Simulation summary

Measurements on WO3 (P21/c) find a static permittivity of 300. With r2SCAN, we obtain for monoclinic WO₃ (space group No. 14) a static permittivity of 70.
Calculations on SrZn₂TiTaN₅ (space group No. 9) with HSE06 yield a static permittivity of 12.
Calculations on Cu3Al13O26H10 (space group R-3m) with r2SCAN yield a static permittivity of 32.
When NdTiTaO6 (phase not stated) is measured, the static permittivity is 43.1 (ceramic, microwave frequency). With r2SCANh, we obtain for NdTiTaO₆ (space group No. 33) a static permittivity of 51.
Calculations on Li₅Cu₃Ti₃GeO₁₂ (space group No. 2) with r2SCAN+U yield a static permittivity of 19.
With r2SCAN+U, with HSE06's ε∞, we obtain for FeInF₅ (space group No. 15) a static permittivity of 8.
Calculations on V₂Mo₂O₁₁ (space group No. 31) with r2SCAN+U yield a static permittivity of 38.
With r2SCAN, we obtain for Mg₃ZnO₄ (space group No. 221) a static permittivity of 12.
In experiments on AgGaS2 (I-42d), the static permittivity is 8.41 (average over crystal directions). With r2SCANh, we obtain for tetragonal AgGaS₂ a static permittivity of 8.
With HSEsol, we obtain for Ge5Si3Se8S8 (space group P222) a static permittivity of 5.
Calculations on Mg₂Sn(CN₂)N₂ (space group No. 164) with r2SCAN yield a static permittivity of 15.
With r2SCANh, we obtain for AlVO4 (space group C2/m) a static permittivity of 18.
With r2SCANh, we obtain for Hf2(CN2)F6 (space group I222) a static permittivity of 12.
With r2SCANh, we obtain for PrNdW₂N₆ (space group No. 11) a static permittivity of 21.
Calculations on Na₂Gd₃VW₄O₂₀ (space group No. 82) with r2SCAN, with HSE06's ε∞ yield a static permittivity of 15.
Calculations on KLaCu₂B₂S₆ (space group No. 1) with HSE06 yield a static permittivity of 9.